Computed values

Crystal  Space group  Case  measured  Functional  Remark  Result
tetragonal LaTi<sub>2</sub>Rh<sub>2</sub>  I4/mmm, #139  neutral V<sub>Ti</sub> center, periodic cell with 25 atoms  -  GGA-PBEsol  -  density of states within about 0.4 eV of the Fermi level 0.948 states/eV per atom
tetragonal PdS(101) surface  P4<sub>2</sub>/mmc, #131  film thickness 6.0 Å  -  r2SCAN+rVV10  -  work function 5.93 eV
chalcopyrite CuBS<sub>2</sub>  -  Re<sub>Cu</sub> center, 1 in every 8 substituted  CuBS2 (I-42d): optical gap 3.61 eV (at an unstated temperature, by diffuse reflectance, on a powder)  N12  doubtful: the moment doesn't fit the electron count, so bands are partly filled on this k-mesh  computed widest gap near the Fermi level 0.456 eV; computed gap between filled and empty levels 0.000 eV
tetragonal SrIrCoB<sub>2</sub>  I-4m2, #119  -  -  GGA-PBEsol  without LO-TO splitting  highest zone-center phonon frequency 679 cm⁻¹
hexagonal SrIn<sub>5</sub>(10-10) surface  P6/mmm, #191  film thickness 9.0 Å  -  HISS  -  density of states within about 0.2 eV of the Fermi level 0.363 states/eV per atom
hexagonal Y<sub>3</sub>Rh<sub>2</sub>AuIn<sub>3</sub>  P-62m, #189  -  -  r²SCAN  -  formation energy -0.83 eV per atom
CaWO4  I41/a  Sn substituting for Ca, 12.5% Sn  -  TASK  -  computed widest gap near the Fermi level 3.796 eV; computed gap between filled and empty levels 3.796 eV
hexagonal Y<sub>6</sub>AlTe<sub>2</sub>  P-62m, #189  neutral Y<sub>i</sub> center, 27-atom host supercell, chemical potentials taken from the elemental phases  -  r²SCAN  -  formation energy 2.38 eV
hexagonal YVN<sub>2</sub>  P6<sub>3</sub>/mmc, #194  -  -  HSE06  -  computed band gap 0.32 eV
tetragonal WTiO<sub>4</sub>  I4<sub>1</sub>md, #109  -  -  GGA-PBEsol  -  density of states within about 0.4 eV of the Fermi level 0.510 states/eV per atom; shear modulus (Hill average) 103.1 GPa; Young's modulus (Hill average) 272.2 GPa; elastic constant C11 529.5 GPa; elastic constant C12 52.20 GPa; elastic constant C13 188.3 GPa
hexagonal NbAu<sub>2</sub>  P6/mmm, #191  Mg<sub>Au</sub> center, 1 in every 18 substituted  -  HSE06  -  substitution energy -0.02 eV
monoclinic KBiO<sub>2</sub>  C2/c, #15  Si<sub>Bi</sub> center, 1 in every 8 substituted  -  r²SCAN  -  mean distance from the doped site to its 4 nearest neighbours 1.655 Å; change in volume per atom -0.296 %
hexagonal Sr<sub>3</sub>Cu<sub>2</sub>AgZn<sub>3</sub>  P-62c, #190  -  -  BEEF-vdW  -  density of states within about 0.4 eV of the Fermi level 0.598 states/eV per atom
cubic ZrFe<sub>4</sub>Au  F-43m, #216  -  -  HISS  doubtful: the cells may be in different spin or electronic states, so their differences needn't come from the stated change  net spin moment of the cell 41.12 μB; largest spin moment on one atom 3.037 μB
orthorhombic SiC  Amm2, #38  neutral Si<sub>C</sub> center (next to 1 C), periodic cell with 48 atoms  -  HSE06  doubtful: a label or description may not fit the structure that was computed  mean outward shift of the defect site's first shell of neighbours 0.311 Å
Mg3Ir2CuIn3  P-62m  (10-10) surface, 6.6 Å film  -  TM  doubtful: it includes the strain energy of another functional's geometry  surface energy 1.59 J/m²
LiBaSb  P63/mmc  neutral Ba vacancy, 24-atom cell  -  LDA  -  net spin moment of the cell 0.000 μB; largest spin moment on one atom 0.000 μB
monoclinic Sc<sub>8</sub>As<sub>3</sub>Se<sub>4</sub>  C2/m, #12  -  -  r²SCAN  -  lattice constant a 10.82 Å; lattice constant b 10.83 Å; lattice constant c 7.646 Å
Pd2B  Pnnm  Ge substituting for Pd, 1 in 16  -  r2SCAN+SOC  doubtful: it includes the strain energy of another functional's geometry  substitution energy 2.30 eV
orthorhombic BaGa<sub>2</sub>Al<sub>4</sub>(110) surface  Cmmm, #65  film thickness 8.6 Å  -  vdW-DF2  doubtful  density of states within about 0.2 eV of the Fermi level 0.366 states/eV per atom
CdI2-type HfTe<sub>2</sub>  -  Sr<sub>Hf</sub> center, 1 in every 9 substituted  -  r²SCAN  doubtful: it includes the strain energy of another functional's geometry  substitution energy 0.48 eV
rhombohedral LaYAsSb  R3m, #160  -  -  r2SCAN+SOC  -  density of states within about 0.4 eV of the Fermi level 0.122 states/eV per atom
tetragonal In<sub>3</sub>GaP<sub>4</sub>(100) surface  I-42m, #121  film thickness 14.4 Å  In0.75Ga0.25P (P63mc): band gap 1.6 eV (nanostructure, 10 K, photoluminescence assigned to band-to-band emission)  r2SCAN+D3(BJ)-ATM  -  computed smallest direct gap 1.476 eV
monoclinic Ag<sub>5</sub>Cu<sub>3</sub>  Cm, #8  -  -  r2SCAN+rVV10  -  density of states within about 0.4 eV of the Fermi level 0.272 states/eV per atom